Computed values

Q: What does PBE give for Na3AgIn4S8 [R-3m]?
A: The net magnetic moment is 0.00 μB/atom.

Q: What does r²SCAN give for Li7PH4 [I4/mmm]?
A: The volume is 10.2 Å³/atom.

Q: What does r²SCAN give for TiAl2 [Fd-3m]?
A: The volume is 15.8 Å³/atom.
In experiments on TiAl2 (Cmmm), the volume is 16.09 Å³/atom (diffraction).

Task: estimate the r2SCAN+rVV10 result for LiMo2S4F [R3m].
Answer: bulk modulus 55 GPa

Task: estimate the r2SCAN+rVV10 result for Rb2PtS2 [Immm].
Answer: net magnetic moment 0.00 μB/atom

Task: estimate the r²SCAN result for Ba5CaSi2O10 [C2].
Answer: computed band gap 4.17 eV

Task: estimate the r2SCAN+rVV10 result for RbMo2Br7 [C2].
Answer: volume 29.6 Å³/atom

Task: estimate the PBEsol result for PbMgSc2O5 [Cmcm].
Answer: volume 12.1 Å³/atom